LDA run on hexagonal Ga2SbCl (#187), at 0.5 GPa finished: D(E) averaged from about 0.2 eV below to about 0.2 eV above EF = 0.267 states/eV per atom
PBEsol run on monoclinic Ge3Si3N8 (#5), +3% biaxial strain in the (100) plane finished: unit cell dimension a = 9.360 angstrom, cell parameter along the b axis = 6.840 angstrom, c lattice constant = 6.777 angstrom, density ρ = 4.592 g/cm³, mean NN distance = 1.779 angstrom, shortest center-to-vertex distance in the Ge coordination polyhedron = 1.850 angstrom
HSE06 run on hexagonal ScTlS2 (#194), +1.8% shear strain between [0001] and [1-100] finished: calculated E_gap = 1.44 eV; vs observed: unstrained ScTlS2 (P63/mmc): band gap = 1.51 eV (optical)
PBE run on Cu3CSe (Amm2), +1.6% uniaxial strain along [010] finished: unit cell dimension a = 3.972 angstrom, cell parameter along the b axis = 6.233 angstrom, c lattice constant = 5.287 angstrom, density ρ = 7.147 g/cm³, mean NN distance = 2.119 angstrom, shortest center-to-vertex distance in the Cu coordination polyhedron = 2.002 angstrom
PBEsol run on orthorhombic FeCoNi (#38), +3% biaxial strain in the (001) plane finished: volume per atom = 11.0 Å³ per atom
PET-OMAD-S (machine-learned potential) run on Ba2InVO6 (P4/mmm) (remark: without LO-TO splitting) finished: maximum zone-center phonon frequency (no LO-TO splitting) = 735 cm^-1
PET-OMat-S (machine-learned potential) run on cubic cesium thallium trichloride (CsTlCl3) (#225) finished: volume per atom = 36.3 Å³ per atom
PBE run on ZrTiCr2Fe2 (Amm2) finished: unit cell dimension a = 8.143 angstrom, cell parameter along the b axis = 4.898 angstrom, c lattice constant = 8.292 angstrom, density ρ = 7.125 g/cm³, mean NN distance = 2.525 angstrom, shortest center-to-vertex distance in the Cr coordination polyhedron = 2.353 angstrom
PBEsol run on hexagonal Sc2CuSnN4 (#187) finished: density ρ = 5.197 g/cm³, mean NN distance = 2.059 angstrom, unit cell dimension a = 3.517 angstrom, c lattice constant = 9.791 angstrom, average nearest-neighbor distance at the 5-coordinate Sn site = 2.140 angstrom
PBE+D3(BJ) run on 1T-niobium(IV) selenide, -1.5% biaxial strain in the (0001) plane finished: ε⊥ (normal to the (0001) plane) = 0.762 %
rev-vdW-DF2 run on trigonal CuBiNF (#156) finished: CBM effective mass = 0.75 m_e
PBE run on monoclinic ScGaAl2N4 (#6), +1.6% biaxial strain in the (001) plane finished: largest Sc–ligand distance in the first coordination shell = 2.162 angstrom, ε⊥ (normal to the (001) plane) = -1.235 %
GLLB-SC run on ZrSSe, freestanding sheet finished: calculated E_gap = 1.50 eV
PBE run on rhombohedral HfNb2VC4 (#160), +0.5% biaxial strain in the (0001) plane finished: ε⊥ (normal to the (0001) plane) = -0.331 %
optB88-vdW run on monoclinic Ge3C5 (#8) (remark: doubtful) finished: hole effective mass (harmonic mean over directions) = 0.373 m_e
PBEsol run on rhombohedral ZnHfO3 (#161), +3% shear strain between [11-20] and [0001] (remark: doubtful) finished: hole effective mass (harmonic mean over directions) = 2.788 m_e